Simulation summary

Na4SnS4 (P-421c), +2% uniaxial strain along [110]
functional: PBE
volume: 25 Å³ per atom

ZrTiSi₂ (Pmmm)
functional: LDA
remark: doubtful: the k-mesh, or the interpolation on it, may be too coarse
density of states within about 0.2 eV of the Fermi level: 0.502 states/eV per atom
mean Fermi velocity: 4.694 10⁵ m/s

Nb (niobium) (Im3̄m)
functional: PBEsol
bulk modulus: 184 GPa
lab value: bulk modulus = 168 GPa (bcc)

fluorite-type cobalt disilicide, +2% axial strain in the [111] direction
functional: SevenNet-0 (machine-learned potential)
volume: 13 Å³ per atom
lab value: unstrained CoSi2 (Fm-3m): volume = 12.87 Å³/atom (diffraction)

half-Heusler NiZnSb
functional: PBEsol
lattice constant a: 5.848 Å
density: 8.165 g/cm³
mean distance to the nearest neighbour: 2.532 Å
shortest distance from Ni to its first shell of neighbours: 2.532 Å
longest distance from Ni to its first shell of neighbours: 2.532 Å

antiperovskite Mn₃GaC
functional: WC
volume: 11 Å³ per atom
lab value: volume = 11.83 Å³/atom (diffraction)

Cu3Au-type Ni₃Mn
functional: PBEsol
net moment: 1.1 μB per atom
lab value: saturation moment per atom = 1.02 μB (atomically ordered)

Ni₂SSe (P4̄m2)
functional: PBE
density of states within about 0.4 eV of the Fermi level: 1.046 states/eV per atom

TlBiTe₂ (thallium bismuth telluride) (R3̄m)
functional: PET-MAD-S 1.6 (machine-learned potential)
volume: 36 Å³ per atom

InBAl₂P₄ (Pm), in the InBAl₂As₄ lattice
functional: LDA
remark: without LO-TO splitting
top optical phonon: 568 cm⁻¹

InSn (P6₃/mmc)
functional: PET-OMat-S (machine-learned potential)
remark: doubtful: it relaxed to a cell whose proportions differ from the given one's by over 8%
bulk modulus: 41 GPa

TeSe (P6₃mc)
functional: optB88-vdW
computed band gap: 0.0 eV
lab value: Se0.5Te0.5 (alloy, P3121): optical gap = 0.75 eV (approximate, nominal composition, optical absorption)

Al2PAs (Pmn21), +0.8% biaxial strain in the (001) plane
functional: PBEsol
computed band gap: 1.5 eV

MnNbP₂ (P3̄m1)
functional: PET-OMat-S (machine-learned potential)
elastic constant C44: 169.0 GPa
Poisson's ratio (Hill average): 0.235
longitudinal speed of sound in a polycrystal: 6.636 km/s
transverse speed of sound in a polycrystal: 3.905 km/s
elastic Debye temperature: 525.7 K

Cs₂Cd₂Sb₂SeS₅ (Cm)
functional: HSE06@PBE
computed smallest direct gap: 2.032 eV

Ni (Fm-3m)
functional: PBEsol
density of states within about 0.2 eV of the Fermi level: 1.624 states/eV per atom
mean Fermi velocity: 2.903 10⁵ m/s
spin polarisation near the Fermi level: -78.78 %
shear modulus (Hill average): 109.3 GPa
Young's modulus (Hill average): 283.4 GPa
elastic constant C11: 321.6 GPa
lab value: shear modulus = 76 GPa (electroformed), Young's modulus = 205 GPa (fcc, 288 K), C11 = 246.5 GPa (fcc)

VFeSb (F-43m)
functional: PBE
volume: 16 Å³ per atom

chalcopyrite silver indium selenide
functional: PET-MAD-S 1.6 (machine-learned potential)
volume: 28 Å³ per atom
lab value: volume = 27.00 Å³/atom (diffraction)

LiLaTi₂O₆ (I4̄2m), under an applied pressure of 1.5 GPa
functional: r2SCAN
remark: doubtful
mean electron mass: 0.77 electron masses

SnS₂ (tin disulfide), isolated sheet, +4% uniaxial strain along the shortest lattice vector
functional: PBEsol0
computed band gap: 2.8 eV

In₃Al₄P₃As₄ (R3m), under an applied pressure of 3 GPa
functional: PBE+D3(BJ)
mean electron mass: 0.36 electron masses

ZrTiO4 (C2/m), -1% biaxial strain in the (001) plane
functional: PBEsol
mean electron mass: 0.74 electron masses

ZrTaCu₂ (P4mm), ε_biax = +1% in the (001) plane
functional: PBEsol
volume: 16 Å³ per atom

VMo₂S₃Se₃ (P3m1)
functional: PBE+D3(BJ)
computed band gap: 0.0 eV